r²SCAN predicts that tetragonal Pb₄HgS₃Se₂ (I4/mmm, tetragonal) has a formation energy from the elements of -0.54 eV/atom. DFT-LDA predicts that rhombohedral P₂S₂Se (R-3m, rhombohedral) has a formation energy from the elements of -0.17 eV/atom. GGA-PBEsol gives Mn3SiTe4 (I-42m) (remark: not the ground state) a formation energy from the elements of 0.19 eV/atom. r²SCAN predicts that hexagonal ZrNbGa₄ (P6/mmm, hexagonal) has a formation energy from the elements of -0.28 eV/atom. As measured, MnPd2Ga (L21, Fm-3m) has a formation enthalpy of -218 kJ/mol. GGA-PBEsol gives tetragonal MnPd₂Ga (I4/mmm, tetragonal) a formation energy from the elements of -0.45 eV/atom. r2SCAN+rVV10 gives rhombohedral RaSrSTe (R3m, rhombohedral) a formation energy from the elements of -2.18 eV/atom. GGA-PBEsol predicts that monoclinic WPO₄F (C2/c, monoclinic) has a formation energy from the elements of -2.03 eV/atom. PET-MAD-S 1.6 (machine-learned potential) predicts that Hg3SnSe2Br6 (C2/m) has a formation energy from the elements of -0.66 eV/atom. r²SCAN gives monoclinic RbNaZnTe₂ (C2/c, monoclinic) a formation energy from the elements of -0.95 eV/atom. Experiment gives CeNi (Cmcm) a formation enthalpy of -60.6 kJ/mol, or -0.314 eV/atom (powder, high-temperature direct synthesis calorimetry). MACE-MPA-0 (machine-learned potential) gives cubic CeNi (Pm-3m, cubic) a formation energy from the elements of -0.22 eV/atom. HSE gives SnZn4Se5 (I-4m2) a formation energy from the elements of -0.68 eV/atom. HSE predicts that Ca3MgZn2N2P2 (Pm) (remark: doubtful: it includes the strain energy of another functional's geometry) has a formation energy from the elements of -0.80 eV/atom. DFT-LDA gives hexagonal TaWIr₆ (P-6m2, hexagonal) (remark: doubtful: it includes the strain energy of another functional's geometry) a formation energy from the elements of -0.54 eV/atom. RPA@r2SCAN gives cubic Mn₃Ni (Pm-3n, cubic) (remark: doubtful: it includes the strain energy of another functional's geometry) a formation energy from the elements of 0.07 eV/atom. r²SCAN gives cubic TaMn₄Au (F-43m, cubic) (remark: doubtful) a formation energy from the elements of 0.08 eV/atom. r²SCAN predicts that TaNiP (Pnma) has a formation energy from the elements of -0.80 eV/atom. GGA-PBEsol gives trigonal SnHgS₂ (P-3m1, trigonal) a formation energy from the elements of -0.27 eV/atom. GGA-PBEsol predicts that NiPt3S4 (Fmmm) has a formation energy from the elements of -0.43 eV/atom. r²SCAN gives hexagonal TiNi₇ (P-6m2, hexagonal) (remark: doubtful) a formation energy from the elements of -0.15 eV/atom. PBEsol+D3(BJ) gives SrCdS2O8 (R-3) (remark: doubtful: it includes the strain energy of another functional's geometry) a formation energy from the elements of -1.90 eV/atom. HSE gives rhombohedral SrNiH₆ (R-3m, rhombohedral) a formation energy from the elements of -0.30 eV/atom. GGA-PBEsol predicts that monoclinic ordered YTa₀.₅Nb₀.₅N₂O (Pm, monoclinic) has a formation energy from the elements of -1.99 eV/atom. r²SCAN gives tetragonal HfMgTi₂P₂ (I4mm, tetragonal) a formation energy from the elements of -0.88 eV/atom. r²SCAN gives cubic LuNi₇O₁₂ (Im-3, cubic) a formation energy from the elements of -1.39 eV/atom. SevenNet-l3i5 (machine-learned potential) gives V3W3Sb2 (R32) a formation energy from the elements of -0.06 eV/atom. GGA-PBEsol gives orthorhombic TlKS (Pnma, orthorhombic) a formation energy from the elements of -0.72 eV/atom. Measurements on PbSO3 (phase not stated) find a formation enthalpy of -669.9 kJ/mol (298 K). GGA-PBEsol gives monoclinic lead sulfite (P2₁/m, monoclinic) a formation energy from the elements of -1.39 eV/atom. GGA-PBEsol gives monoclinic ordered In₀.₇₅Al₀.₂₅P₀.₇₅As₀.₂₅ (Pm, monoclinic) a formation energy from the elements of -0.26 eV/atom. r2SCAN+rVV10 predicts that Sc4CoPd2Zn (R-3m) has a formation energy from the elements of -0.61 eV/atom. Experiment gives LuCu5 (F-43m) a formation enthalpy of -113 kJ/mol (give or take 0.02, by direct synthesis calorimetry). PET-OMat-S (machine-learned potential) predicts that hexagonal LuCu₅ (P6/mmm, hexagonal) has a formation energy from the elements of -0.19 eV/atom. r²SCAN predicts that rhombohedral InAlO₃ (R3c, rhombohedral) has a formation energy from the elements of -2.56 eV/atom. MACE-MPA-0 (machine-learned potential) gives tetragonal Au₂Cu₂O₃ (I4₁/amd, tetragonal) a formation energy from the elements of -0.42 eV/atom.